Calculated properties

Q: What does GW (G₀W₀@PBE) give for MgTe [F-43m]?
A: The calculated band-gap energy is 3.64 eV.
In the lab, it shows a band gap of 3.6 eV.

Q: What does HISS+SOC give for the (101) face of scandium antimonide Sc₂Sb [P4/nmm, #129] (7.3 Å slab) (remark: doubtful)?
A: The conduction band minimum below the vacuum level is 2.18 eV.

Task: estimate the PBEsol result for CrPO₄F [C2/c, #15].
Answer: D(E) averaged from about 0.4 eV below to about 0.4 eV above E_F 0.389 states/eV per atom, spin polarization ratio near the Fermi energy 99.97 % and largest atomic spin magnetic moment 1.769 μB

Task: estimate the WC result for the (001) face of r-Al₂Ti (6.0 Å slab).
Answer: electron work function 4.30 eV

Q: What does PBEsol give for a Cd substitutional on Al (6-fold site) in Sr₂CaAg₂Al₇ intermetallic [C2/m, #12] (1-in-21 replacement)?
A: The ΔE_sub is 0.15 eV.

Task: estimate the HSE06 result for Ba2InGaO5 [Cm].
Answer: formation enthalpy -2.20 eV per atom

Q: What does r2SCAN give for a Nb substitutional on Zr (next to 12 Zr) in MgZr₃ intermetallic [P4/mmm, #123] (1-in-27 replacement)?
A: The D(E) averaged from about 0.4 eV below to about 0.4 eV above E_F is 0.934 states/eV per atom.

Q: What does PBEsol give for YCo2Ni2Sn6 [Fmm2]?
A: The cell volume per atom is 18.6 Å^3/atom.

Q: What does HSE06 give for a two-dimensional crystal of chromium aluminum selenide CrAlSe₃ [P2₁/m, #11] (N = 2 layers)?
A: The calculated band-gap energy is 1.63 eV.

Task: estimate the v2-sregTM result for Al substituting for Pt (11-fold site) in Pt2Si [P-62m] (16.7% Al).
Answer: D(E) averaged from about 0.4 eV below to about 0.4 eV above E_F 0.230 states/eV per atom

Q: What does PBEsol give for the (100) face of cadmium tin selenide Cd₄SnSe₅ [I4/mmm, #139] (8.0 Å slab)?
A: The ionization potential is 5.20 eV.

Task: estimate the rVV10 result for a two-dimensional crystal of ordered PdTeSe₀.₅S₀.₅ [P3m1, #156] (N = 2 layers).
Answer: calculated band-gap energy 0.00 eV

Task: estimate the r2SCAN result for Ni9ZnGa2 [P4/mmm].
Answer: D(E) averaged from about 0.4 eV below to about 0.4 eV above E_F 0.728 states/eV per atom, spin polarization ratio near the Fermi energy -52.61 % and largest atomic spin magnetic moment 0.500 μB

Task: estimate the r2SCAN result for HgIn₇P₄As₄ [P1, #1] (distant dopant pair) (remark: doubtful: the cell, or its vacuum, may be too small for this result).
Answer: energy change ΔE on forming the pair from isolated defects 0.070 eV

Task: estimate the PBEsol+D3(BJ)-ATM result for a neutral C-site vacancy (site 3 of 5) in Si₈C₇Ge [Pmm2, #25] (vs. pure elements, 32 atoms/cell) (remark: doubtful).
Answer: ΔE_f 1.95 eV

Q: What does r2SCAN give for a two-dimensional crystal of Al₂B₄N₅P [R3, #146] (1-layer)?
A: The calculated minimum direct band gap is 2.173 eV.

Task: estimate the r2SCAN result for Y substituting for Zn (site 2 of 2) in CdZnO2 [P2] (1 in 6).
Answer: ΔE_sub -4.22 eV

Q: What does rVV10 give for Ta₂BSe₂ [R3̄m, #166]?
A: The D(E) averaged from about 0.2 eV below to about 0.2 eV above E_F is 0.357 states/eV per atom.

Q: What does HSE06 give for the gold indium bismuth antimonide Au₃In₃BiSb₂ [P3m1, #156] (remark: doubtful: it includes the strain energy of another functional's geometry)?
A: The formation enthalpy is -0.09 eV per atom.

Q: What does PBEsol give for Co substituting for Cu in Rh2PtCuAl8 [C222] (1 in 4)?
A: The D(E) averaged from about 0.4 eV below to about 0.4 eV above E_F is 0.420 states/eV per atom.

Task: estimate the r2SCAN+D3(BJ) result for a two-dimensional crystal of HfSSe [C2/m, #12] (N = 2 layers).
Answer: conduction band minimum below the vacuum level 5.12 eV

Task: estimate the PBEsol result for the neutral Li interstitial in Al₂Ga₃N₂P₃ [I4̄m2, #119] (vs. pure elements, 50 atoms/cell).
Answer: ΔE_f -0.64 eV

Task: estimate the vdW-DF2 result for a P substitutional on Al in rhombohedral AlBiO₃ (1-in-8 replacement) (remark: doubtful: it includes the strain energy of another functional's geometry).
Answer: ΔE_sub 6.06 eV

Q: What does r2SCAN+SOC give for a Ge substitutional on In in TiAl3-type InPd₃ (1-in-8 replacement)?
A: The D(E) averaged from about 0.4 eV below to about 0.4 eV above E_F is 0.452 states/eV per atom.